DFT results

r2SCAN run on RbAuF4 (space group Pm-3m) finished: cell volume per atom = 26.8 Å^3/atom [measured: RbAuF4 (I4/mcm): volume = 18.86 Å³/atom (diffraction)]
r2SCAN run on Bi3ThO4F5 (space group P21/m, No. 11) finished: cell volume per atom = 15.3 Å^3/atom